* MgTe (F-43m), +2% uniaxial strain along [001]: PET-MAD-S 1.6 (machine-learned potential) volume 33.9 Å³/atom [experimental value: unstrained MgTe (P63mc): volume = 32.42 Å³/atom (diffraction)]
* BaV2PdO8 (P-3): r2SCAN+D3(BJ)-ATM volume 13.9 Å³/atom
* Ba2IrH5 (I4mm): MS1 volume 16.4 Å³/atom
* Li3SbSe2Te2 (Cmm2): PBEsol volume 33.4 Å³/atom
* Ca2CN2I2 (C2/m): PBEsol volume 25.2 Å³/atom
* VRu2Zn (P4/mmm), -1.5% uniaxial strain along [110]: r²SCAN volume 13.2 Å³/atom
* BaMnNiAs2 (F222): PBEsol volume 19.9 Å³/atom
* SrCo3Al2 (P6/mmm): SevenNet-0 (machine-learned potential) volume 16.0 Å³/atom